First-principles data

HSE06@PBE gives YLa3O6 in R-3, no. 148 (biaxial ε∥ = -2%, (0001) plane) a calculated band gap of 5.54 eV.
r2SCAN gives Ga8CuY2 in P4/mmm, no. 123 (under uniaxial strain of +1% in the [100] direction, other dimensions fixed) a calculated band gap of 0.00 eV.
LDA gives Ca3HgCu2O6 in P2/m a calculated band gap of 0.00 eV.
r2SCAN predicts that Pb4C3Ge in P-43m has a calculated band gap of 0.00 eV.
Measurements on LiBiO3 (Pccn) find an optical gap of 1.7 eV (diffuse reflectance). PBEsol gives LiBiO3 (lithium bismuthate) in R-3, no. 148 a calculated band gap of 1.16 eV.
HSE06 predicts that Ti3HfO8 in Cmmm, no. 65 (biaxial ε∥ = +1%, (001) plane) has a calculated band gap of 3.51 eV.
In experiments on unstrained BAs (cubic (zinc blende), F-43m), the band gap is 1.82 eV (single crystal, 300 K, UV-visible absorption). LDA gives BAs in P63/mmc (-3% biaxial strain in the (0001) plane) a calculated band gap of 0.00 eV.
When Pb0.5Sr0.5TiO3 (alloy) is measured, the optical gap is 3.55 eV (film). GLLB-SC gives Ti2PbSrO6 in P4mm, no. 99 (P4mm ordering, 33% unlike pairs) a calculated band gap of 3.64 eV.
When Cs2SnCl6 (Fm-3m) is measured, the band gap is 3.9 eV (vacancy-ordered double perovskite). HSE06@PBE predicts that vacancy-ordered double perovskite cesium hexachlorostannate(IV) has a calculated band gap of 3.99 eV.
r2SCAN gives MgSiAs2O8 in Amm2, no. 38 (under uniaxial strain of -1% in the [010] direction) a calculated band gap of 2.93 eV.
PBE0@PBE gives GaIn7Te4Se4 in Pm, no. 6 (remark: doubtful: a single step from semilocal orbitals may not be sound here) a calculated band gap of 1.26 eV.
LAK gives TaZrHfN3 in P3m1, no. 156 a calculated band gap of 0.00 eV.